{"compound": "HfSiO4", "space_group": "F-43m", "method": "PBEsol", "remark": "doubtful", "softest optical mode frequency at q = 0 (negative if unstable) [cm⁻¹]": 40.32}
{"compound": "Ta2Cu", "space_group": "P4/mmm", "method": "PW91", "elastic stiffness c13 [GPa]": 138.6, "elastic stiffness c33 [GPa]": 244.4, "elastic stiffness c44 [GPa]": 44.35, "isotropic Poisson ratio (VRH)": 0.367, "longitudinal sound velocity v_l (polycrystalline) [km/s]": 4.319, "polycrystalline transverse sound velocity [km/s]": 1.981}
{"compound": "SiSn", "space_group": "F-43m", "method": "PBE", "unit-cell edge length a [angstrom]": 6.068, "crystal density [g/cm³]": 4.363, "mean nearest-neighbour (NN) spacing [angstrom]": 2.628, "shortest center-to-vertex distance in the Si coordination polyhedron [angstrom]": 2.628, "longest Si–neighbour distance in the first coordination sphere [angstrom]": 2.628}
{"compound": "NiMgO2", "space_group": "R-3m", "system": "+2.4% (0001) biaxial strain", "method": "rigid-ion Morse (force field)", "energy difference ΔE with respect to the unstrained lattice [meV/atom]": 11.56, "average of the two in-plane principal stresses (tension taken as positive) [GPa]": 7.931}
{"compound": "SrPb", "space_group": "Cmcm", "system": "-1% uniaxial strain along [100]", "method": "MACE-MPA-0 (machine-learned potential)", "mean atomic volume [Å³/atom]": 37, "expt.": "unstrained SrPb (Cmcm): volume 35.66 Å³/atom (diffraction)"}
{"compound": "tetragonal ZrO2", "system": "+1.5% biaxial (110) strain at constant perpendicular cell length", "method": "GW (G₀W₀@PBE)", "theoretical band gap E_g [eV]": 5.4, "expt.": "unstrained ZrO2 (tetragonal, P42/nmc): band gap 5.8 eV"}
{"compound": "Ga2Sn2Te5", "space_group": "P-3m1", "method": "rVV10", "remark": "doubtful", "electronic density of states at the Fermi level N(E_F) [states/eV per atom]": 0.524}
{"compound": "InAlGa6P8", "space_group": "Pm", "system": "ε_[010] = -0.8%, uniaxial", "method": "PBE+D3(BJ)", "m_e* [m₀]": 0.12}
{"compound": "NbBiBa2O6", "space_group": "P4/mmm", "method": "LDA", "theoretical band gap E_g [eV]": 0.0, "expt.": "NbBiBa2O6 (double perovskite, R-3): band gap 2.8 eV (film, 300 K, UV-vis-NIR absorption)"}
{"compound": "GeBiSb3S7", "space_group": "P3m1", "method": "optB86b-vdW", "remark": "doubtful: it includes the strain energy of another functional's geometry", "heat of formation [eV atom⁻¹]": -0.4}
{"compound": "Tl5CuSe8", "space_group": "P-42m", "method": "LDA", "mean atomic volume [Å³/atom]": 28}
{"compound": "AlIn2As3", "space_group": "P3m1", "method": "LDA", "elastic stiffness c33 [GPa]": 121.9, "elastic stiffness c44 [GPa]": 28.06, "isotropic Poisson ratio (VRH)": 0.285, "hardness (Vickers, empirical estimate) [GPa]": 4.837, "longitudinal sound velocity v_l (polycrystalline) [km/s]": 4.539, "polycrystalline transverse sound velocity [km/s]": 2.489}
{"compound": "Zn4SSe2Te", "space_group": "Pmm2", "method": "PBE0@PBE", "theoretical lowest direct band-gap energy E_dir [eV]": 2.783}
{"compound": "VTaSe5", "space_group": "I4mm", "system": "under 0.5 GPa pressure", "method": "PBEsol", "DOS within ~0.2 eV of E_F [states/eV per atom]": 0.661}
{"compound": "Ga16Ni7Ti6", "space_group": "Fm-3m", "system": "under 6 GPa pressure", "method": "PET-OMat-S (machine-learned potential)", "mean atomic volume [Å³/atom]": 14}
{"compound": "Pd2FeNiO4", "space_group": "C2/m", "method": "r²SCAN", "net spin moment [Bohr magnetons per atom]": 0.7}
{"compound": "Ti3ZrO8", "space_group": "Pm", "method": "SevenNet-0 (machine-learned potential)", "mean atomic volume [Å³/atom]": 18}
{"compound": "NbTiSi4", "space_group": "F222", "system": "ε_[100] = +1.6%, uniaxial", "method": "PBE", "DOS within ~0.2 eV of E_F [states/eV per atom]": 0.257, "energy difference ΔE with respect to the unstrained lattice [meV/atom]": 3.814, "uniaxial tensile stress (negative in compression) [GPa]": 5.093}
{"compound": "RuCoSi2Ge2", "space_group": "R-3m", "method": "PET-OMat-S (machine-learned potential)", "G_Hill [GPa]": 37.18, "modulus of elasticity (Hill average) [GPa]": 102.6, "elastic stiffness c11 [GPa]": 176.4, "elastic stiffness c12 [GPa]": 113.5, "elastic stiffness c13 [GPa]": 127.3, "elastic stiffness c33 [GPa]": 199.5}
{"compound": "NaPSe2", "space_group": "C2/m", "method": "PBE", "theoretical lowest direct band-gap energy E_dir [eV]": 0.861}
{"compound": "Si3C2Ge", "space_group": "Imm2", "method": "PBEsol", "unit-cell edge length a [angstrom]": 3.132, "b [angstrom]": 10.28, "c [angstrom]": 4.855, "crystal density [g/cm³]": 3.844, "mean nearest-neighbour (NN) spacing [angstrom]": 1.988}
{"compound": "SnInAg6", "space_group": "P4/mmm", "system": "+1.5% (001) biaxial strain", "method": "PBE", "unit-cell edge length a [angstrom]": 4.355, "c [angstrom]": 8.146, "crystal density [g/cm³]": 9.468, "mean nearest-neighbour (NN) spacing [angstrom]": 2.976, "shortest center-to-vertex distance in the In coordination polyhedron [angstrom]": 2.972, "longest In–neighbour distance in the first coordination sphere [angstrom]": 3.079}
{"compound": "HgSnSTe", "space_group": "Pmm2", "method": "LDA", "mean atomic volume [Å³/atom]": 26}
{"compound": "GeSi2C3", "space_group": "P6_3mc", "method": "GFN1-xTB (tight binding)", "mean atomic volume [Å³/atom]": 12}
{"compound": "Cd2B2O5", "space_group": "P-1", "system": "+1% biaxial strain in the (010) plane", "method": "PBE+D3", "remark": "doubtful", "harmonic average of the effective mass of holes over crystal directions [m₀]": 3.709}
{"compound": "GeSi11", "space_group": "Pmm2", "method": "PBEsol", "mean atomic volume [Å³/atom]": 20}
{"compound": "CuAu-type InCuSe2", "system": "-1% (001) biaxial strain", "method": "HSE06", "remark": "doubtful: the pseudopotential, basis or grid may have caused an error", "theoretical band gap E_g [eV]": 0.0, "expt.": "unstrained InCuSe2 (chalcopyrite, I-42d): band gap 1.04 eV (single crystal, 300 K, spectroscopic ellipsometry)"}
{"compound": "AuCsBr2Cl", "space_group": "Cm", "system": "+2% biaxial (100) strain at constant perpendicular cell length", "method": "PET-OMat-S+D3(BJ) (machine-learned potential)", "energy difference ΔE with respect to the unstrained lattice [meV/atom]": 2.717, "average of the two in-plane principal stresses (tension taken as positive) [GPa]": 0.619}
{"compound": "Bi3SbTe6", "system": "atomically thin sheet, ε_biax = +3% in plane", "method": "PBE+D3(BJ)", "m_e* [m₀]": 0.09}
{"compound": "NbTa4N5", "space_group": "P-6m2", "method": "PET-MAD-S 1.6 (machine-learned potential)", "mean atomic volume [Å³/atom]": 11}
{"compound": "NbLaBa2O6", "space_group": "C2/m", "method": "RPBE", "theoretical lowest direct band-gap energy E_dir [eV]": 3.274}
{"compound": "Al2GaFe", "space_group": "P4_2/mnm", "method": "PBE", "mean atomic volume [Å³/atom]": 16}